DFT results

In experiments on unstrained CdS (P63mc), the band gap is 2.42 eV (bulk).
Task: estimate the HSE06@PBE result for CdS (P63mc) (on the lattice of CdSe).
Answer: calculated E_gap 1.6 eV

Task: estimate the optB88-vdW result for β-germanium nitride (P63/m, #176) (uniaxial strain ε = +1% along [1-100]).
Answer: calculated E_gap 2.1 eV

Measurements on NbC (NaCl type, Fm-3m) at ambient pressure find a band gap of 0 eV (a metal, no gap).
Task: estimate the RPBE result for rock-salt niobium carbide (at 3 gigapascals).
Answer: calculated E_gap 0.0 eV

In experiments on SbTaO4 (Pna21), the band gap is 3.7 eV (powder, diffuse reflectance).
Task: estimate the PBE0@PBE result for SbTaO4 (Pmn21).
Answer: calculated E_gap 4.0 eV

Q: What does HSE06@PBE give for ordered SrHf0.5Zr0.5O3 (P4/mmm, #123) (cell parameters taken from Ba2HfZrO6)?
A: The calculated E_gap is 5.2 eV.

Task: estimate the PBE0 result for AlGa3In2As6 (P3m1, #156) (biaxially strained by -0.5% in the (0001) plane).
Answer: calculated E_gap 1.5 eV

Task: estimate the PBE result for GaTlMg10 (C2, #5) (biaxially strained by -4.5% in the (001) plane, cell otherwise fixed).
Answer: calculated E_gap 0.0 eV

Experimentally, In0.4Ga0.6P (alloy, F-43m) has an optical gap of 1.85 eV (continuous film 3-3.5 nm thick on GaP(111), ion-implanted and annealed, light absorption edge extrapolation).
Q: What does HSE06+D3(BJ) give for ordered In0.4Ga0.6P (R3m, #160)?
A: The calculated E_gap is 1.7 eV.

Task: estimate the HSE06@PBE result for AgCs5Te3 (P-62m, #189).
Answer: calculated E_gap 1.7 eV

Task: estimate the GLLB-SC result for a free-standing 2D crystal of WS2 (tungsten disulfide) (both in-plane lattice constants changed by +3%).
Answer: calculated E_gap 1.9 eV

Task: estimate the HSEsol result for Ta3KO8 (Pmmn, #59).
Answer: calculated E_gap 4.6 eV

In the lab, InAs (F-43m) shows a band gap of 0.35 eV (298 K).
Task: estimate the B3LYP result for InAs (indium arsenide) (Pa-3, #205) (remark: doubtful: the run may have ended in a false, metastable or unconverged electronic or spin state).
Answer: calculated E_gap 0.5 eV

Q: What does HSE06 give for Li8TiO6 (P63cm)?
A: The calculated E_gap is 6.0 eV.

Task: estimate the PBE result for TaBiSr2O6 (Amm2, #38) (at 4.5 gigapascals).
Answer: calculated E_gap 0.9 eV

Task: estimate the HSE06@PBE result for MoSeTe (P-6m2, #187) (biaxially strained by -0.75% in the (0001) plane).
Answer: calculated E_gap 1.0 eV

Measurements on Te (hexagonal, P3121) at ambient pressure find a band gap of 0.34 eV.
Q: What does PBE+D3 give for trigonal Te (P3221) (at 1.5 GPa) (remark: doubtful: so small a gap may close between the k-points)?
A: The calculated E_gap is 0.0 eV.

Q: What does HSE06 give for a free-standing 2D crystal of Sn2Sc2S5?
A: The calculated E_gap is 0.6 eV.

Task: estimate the r2SCAN result for ordered Sc0.75Al0.25N (Cmmm, #65).
Answer: calculated E_gap 0.6 eV

Task: estimate the HSE03 result for MgCo2O4 (magnesium cobaltite) (Pmmn, #59).
Answer: calculated E_gap 3.4 eV

Experiment gives LaGaO3 (Pnma) at ambient pressure a band gap of 4.4 eV.
Q: What does GW (G0W0 from PBE) give for LaGaO3 (Pm-3m) (at 4 GPa)?
A: The calculated E_gap is 4.6 eV.

When HgS (cinnabar (alpha), P3121) at ambient pressure is measured, the band gap is 2.1 eV (direct).
Q: What does optB88-vdW give for HgS (mercury sulfide) (P3121, #152) (at 2 gigapascals)?
A: The calculated E_gap is 0.0 eV.

Experiment gives unstrained MgO (magnesia, Fm-3m) a band gap of 7.8 eV.
Task: estimate the GW (G0W0 from PBE) result for rock-salt magnesium oxide (biaxially strained by +0.8% in the (001) plane).
Answer: calculated E_gap 7.1 eV

Task: estimate the HSE06@PBE result for WSn3Pb3O12 (R3, #146).
Answer: calculated E_gap 3.5 eV

As measured, NaCl (Fm-3m) has a band gap of 8.97 eV.
Q: What does HSE06@PBE give for rock-salt sodium chloride?
A: The calculated E_gap is 6.5 eV.

Experimentally, Cu0.8Ni0.2 (alloy) has a band gap of 0 eV (metallic, no gap).
Q: What does AM05 give for Cu4Ni (R-3m, #166)?
A: The calculated E_gap is 0.0 eV.

Measurements on SnO2 (rutile, P42/mnm) find a band gap of 3.8 eV (powder, UV-vis-NIR diffuse reflectance).
Q: What does PBEsol+D3 give for SnO2 (tin dioxide) (P6222, #180)?
A: The calculated E_gap is 2.0 eV.

Q: What does RPBE give for VTa2C3 (Immm, #71) (biaxially strained by -1.5% in the (100) plane)?
A: The calculated E_gap is 0.0 eV.

Experiment gives unstrained TiSe2 (1T, normal (undistorted) phase, P-3m1) a band gap of 0.08 eV (single crystal, ARPES).
Task: estimate the r2SCAN result for 1T-TiSe2 (P-3m1) (+1.5% biaxial strain in the (0001) plane).
Answer: calculated E_gap 0.0 eV

Task: estimate the SCAN result for Zn2HgCd3Te6 (P3m1, #156) (at 1.5 gigapascals).
Answer: calculated E_gap 0.5 eV

Q: What does WC give for cubic lead magnesium tungstate?
A: The calculated E_gap is 2.4 eV.

Task: estimate the r2SCANh result for AlGa4InP6 (P3m1, #156).
Answer: calculated E_gap 1.9 eV

Task: estimate the r2SCAN result for Ti2TaW3 (P3m1) (-0.8% biaxial strain in the (0001) plane).
Answer: calculated E_gap 0.0 eV